Computed values

1. orthorhombic Cd$_{4}$SeS$_{3}$ (Pmn2$_{1}$, orthorhombic): r2SCAN EPC constant λ at a p-type doping level of 0.1 holes/atom (r2SCAN) 0.18, logarithmic average frequency of the Eliashberg function α²F(ω) from r2SCAN with 0.1 doped holes per atom 7.3 meV, superconducting critical temperature T$_{c}$ at a hole doping of 0.1 per atom (anisotropic theory, r2SCAN) 0.0 K, r2SCAN-calculated critical temperature for superconductivity at a hole doping level of 0.1 per atom 0.0 K
2. MnP-type WP: r2SCAN, with independent particles k$_{film}$(365 nm) 2.35, film n at 365 nm 3.12
3. tetragonal Sr$_{3}$Ga$_{2}$O$_{6}$ (I4/mmm, tetragonal): HSE06 calculated E$_{g}$ 2.86 eV
4. orthorhombic ErFe6Al6 (Immm, orthorhombic): r2SCAN formation enthalpy -0.34 eV atom⁻¹
5. α-MgSO$_{4}$: a fit to the RPA's screening (on r2SCAN's bands) screening wavenumber 1.48 Å⁻¹
6. orthorhombic Hf(SO$_{4}$)$_{2}$ (Pnma, orthorhombic): r2SCAN compression modulus 88 GPa
7. hexagonal NbMoSe$_{4}$ (P$\bar{6}$m2, hexagonal): optB86b-vdW net magnetic moment μ 0.00 μ_B/atom
8. trigonal Bi$_{8}$Se$_{7}$ (P$\bar{3}$m1, trigonal): r2SCAN+rVV10 shear modulus G 19 GPa, elastic modulus 48 GPa
9. tetragonal Fe$_{8}$Ga (I4/mmm, tetragonal), (310) surface: r2SCAN surface energy 2.32 J m⁻²
10. InMoO3 (P-1): r2SCAN+U formation enthalpy -1.72 eV atom⁻¹
11. Zn2GeO4 (R-3): r2SCAN compression modulus 122 GPa [measured: bulk modulus = 117.8 GPa (powder, 295 K, synchrotron X-ray diffraction in a diamond anvil cell)]
12. zinc-blende GeSi: r2SCAN, quasi-harmonic to first order mean linear thermal expansion coefficient at 300 K from r2SCAN 4.55 10⁻⁶/K, r2SCAN average linear TEC in the range 300–1000 K 5.4 10⁻⁶/K, r2SCAN Grüneisen parameter γ at 300 K 0.68, isochoric temperature derivative of pressure at 300 K from r2SCAN 1.13 MPa/K
13. rhombohedral HgCd$_{4}$Se$_{5}$ (R3m, rhombohedral): HSE06 calculated E$_{g}$ 0.98 eV
14. trigonal Hg$_{5}$TeS$_{4}$ (P3m1, trigonal): r2SCAN+rVV10 hyperbolic window width ΔE 0.00 eV, chroma 3, L* colour parameter 61, a* (+ red, − green) -3, CIE 1976 colour parameter b* 0.0, planar-surface α$_{s}$ 73 %
15. rhombohedral Mg$_{3}$Al$_{2}$S$_{6}$ (R3, rhombohedral): MPB, on r2SCAN+rVV10 with the gap of HSE06 lower wavelength bound of a waveguide's anomalous-dispersion regime 702 nm
16. Rb2WSe4 (Pnma): HSE06 calculated E$_{g}$^dir 2.00 eV
17. tetragonal Ba$_{5}$In$_{4}$Bi$_{5}$ (P4nc, tetragonal): r2SCAN+rVV10 shear modulus G 14 GPa, elastic modulus 36 GPa
18. Li5PSe4Cl2 (Cm), (11-2) surface: r2SCAN+rVV10 surface energy 0.42 J m⁻²
19. orthorhombic SrTiO$_{3}$ (Amm2, orthorhombic): the Bethe-Salpeter equation (on r2SCAN's bands) BSE binding energy of the lowest singlet exciton 0.239 eV, energy offset ΔE of the lowest optically bright exciton from the lowest singlet state 7 meV, energy of the first non-dark singlet exciton relative to the lowest singlet 7 meV, total oscillator strength of the lowest bright exciton 0.96 per nm³, f$_{osc}$ (first bright exciton, optimal polarization) 2.9 per nm³, exciton singlet–triplet splitting 14.1 meV
20. tetragonal Ti$_{3}$Re$_{2}$Pd (P4/mmm, tetragonal): Meep, on r2SCAN 248 nm extinction ratio as a wire-grid polarizer 31.8 dB, WGP transmission T (λ = 248 nm) 55 %
21. rhombohedral ZnAlSbTe (R3m, rhombohedral): strained cells' levels (r2SCAN, without spin-orbit coupling) electron deformation potential 3.5 eV
22. monoclinic NaInSi$_{2}$O$_{6}$ (C2/c, monoclinic): DD-r2SCANH with spin-orbit coupling energy by which the lowest direct gap exceeds the band gap with the DD-r2SCANH functional 0.16 eV
23. monoclinic Nb$_{4}$Ru (C2/m, monoclinic): G0W0 from r2SCAN G0W0 quasiparticle lifetime of electrons 2 eV above the Fermi level 8.3 fs, G0W0 electron inelastic mean free path at 2 eV 3.19 nm, G0W0 electron inelastic mean free path at 5 eV 0.8 nm, τ$_{h}$ at 2 eV (G₀W₀) 5.4 fs, G0W0 hole inelastic mean free path at 2 eV 1.5 nm
24. Tm-123 (TmBCO), wavelength: 555, thickness: 200: PBEsol minimum principal-axis plasma energy ħω_p,min 0.77 eV, principal plasma energy ratio ħω_p,mid/ħω_p,max 0.75, reflectance R at λ = 555 nm 22 %, −ε$_{1}$/ε$_{2}$ at 555 nm 0.00, L* colour parameter 54, a* (+ red, − green) 4
25. Sr3RuO6 (P21/c), (11-1) surface: r2SCAN surface energy 0.86 J m⁻²
26. monoclinic Li$_{2}$Sn$_{2}$Se$_{3}$ (C2/m, monoclinic): G0W0 from r2SCAN (with r2SCAN's spin-orbit coupling added) calculated lowest direct G₀W₀ quasiparticle gap including SOC 1.39 eV, calculated difference between the direct and fundamental band gaps (G0W0+SOC) 0.48 eV
27. triclinic Ti$_{4}$SnO$_{10}$ (P$\bar{1}$, triclinic): r2SCAN V/N 10.8 Å^3/atom
28. rhombohedral Ta$_{4}$Nb$_{3}$ (R$\bar{3}$m, rhombohedral): r2SCAN+D4 V/N 17.9 Å^3/atom
29. tetragonal Sc$_{4}$GeSe$_{3}$ (I4/mmm, tetragonal): phonons alone in r2SCAN, at 300 K electron mean free path λ at 300 K (r2SCAN, with any SOC correction) 7.1 nm, resistivity due to phonon scattering at 300 K, calculated with the r2SCAN functional and any correction for spin-orbit interaction 24.15 μΩ cm
30. hexagonal Mn$_{6}$Si$_{2}$B (P$\bar{6}$2m, hexagonal): r2SCAN shear modulus G 104 GPa, elastic modulus 248 GPa
31. TbAl2Ge2 (P-3m1): r2SCAN phonon-limited resistivity at 300 K along the most conductive direction (r2SCAN, with any spin-orbit correction) 12.97 μΩ cm
32. rhombohedral BiAs (R3m, rhombohedral): r2SCAN+rVV10, quasi-harmonic to first order r2SCAN average linear TEC in the range 300–1000 K 10.7 10⁻⁶/K, isochoric temperature derivative of pressure at 300 K from r2SCAN 1.24 MPa/K, mode-averaged Gruneisen parameter ⟨γ⟩ at T = 300 K (vdW-corrected r2SCAN) 0.858, mean linear thermal expansion coefficient at 300 K from r2SCAN 10.5 10⁻⁶/K